First-principles data

Q: What does GGA-PBE give for dhcp Al (space group P63/mmc)?
A: The mean atomic volume is 17 Å³/atom.
Experimentally, Al (Fm-3m) has a volume of 16.60 Å³/atom (diffraction).

Task: estimate the r²SCAN result for a neutral Ti antisite on the Zr site in Ba2ZrTiO6 (space group Fm-3m, no. 225) (40-atom cell, from the pure elements).
Answer: formation energy E_f 1.0 eV

Q: What does PET-OMAD-S (machine-learned potential) give for a neutral Ge-on-Sn antisite (4-fold site) in Sn2Si3C2Ge3 (space group Cm) (30-atom cell, from the pure elements)?
A: The formation energy E_f is -0.6 eV.

Task: estimate the GGA-PBE result for ordered In0.8Ga0.2As(1 0 0) (space group Imm2, no. 44) (4.3 Å film).
Answer: ionization potential 5.1 eV

Q: What does GGA-PBEsol give for SnGeSeTe (space group R3m, no. 160)?
A: The unit cell dimension a is 4.181 angstrom, the cell parameter along the c axis is 20.90 angstrom, the theoretical density is 6.264 g/cm3, the average nearest-neighbour interatomic distance is 2.852 angstrom and the min. internuclear distance is 2.851 angstrom.

Q: What does GGA-PBEsol give for a (11-20) surface slab of ordered Mg0.5Zn0.5Se (about 8 Å thick ({110} on the underlying cubic axes))?
A: The unit cell dimension a is 7.070 angstrom, the unit-cell parameter b is 7.112 angstrom, the average nearest-neighbour interatomic distance is 2.432 angstrom and the thickness d from the bottommost to the topmost atom is 6.712 angstrom.

Q: What does GGA-PBEsol give for the (100) surface of Sc2In2AlN5 (space group C2/m) (9.1 Å film)?
A: The workfunction is 5.1 eV.

Task: estimate the GGA-PBEsol result for barium pernitride(0 1 0) (space group C2/c, no. 15) (8.7 Å film).
Answer: average nearest-neighbour interatomic distance 1.687 angstrom, z_max − z_min of the slab's atomic positions 7.317 angstrom and min. internuclear distance 1.192 angstrom

Task: estimate the r²SCAN result for Pt2Au (space group C2/c).
Answer: formation energy 0.1 eV atom⁻¹

Q: What does GGA-PBE give for a neutral Pt interstitial in SrPtSi (space group P2_13, no. 198) (24-atom cell)?
A: The density of states within about 0.4 eV of the Fermi energy is 0.295 states/eV per atom.

Task: estimate the HSE06+D3(BJ)-ATM result for orthorhombic lanthanum scandate (space group Pnma, no. 62).
Answer: calculated minimum direct band gap 5.894 eV
In experiments on it, the band gap is 6.0 eV (onset of optical conductivity).

Q: What does PBE+D3 give for a neutral vacant O site (site 1 of 4) in ordered Ge0.5Si0.5O2 (space group Pc, no. 7) (24-atom cell)?
A: The calculated largest energy gap near the Fermi level is 4.663 eV and the calculated occupied-unoccupied gap is 4.663 eV.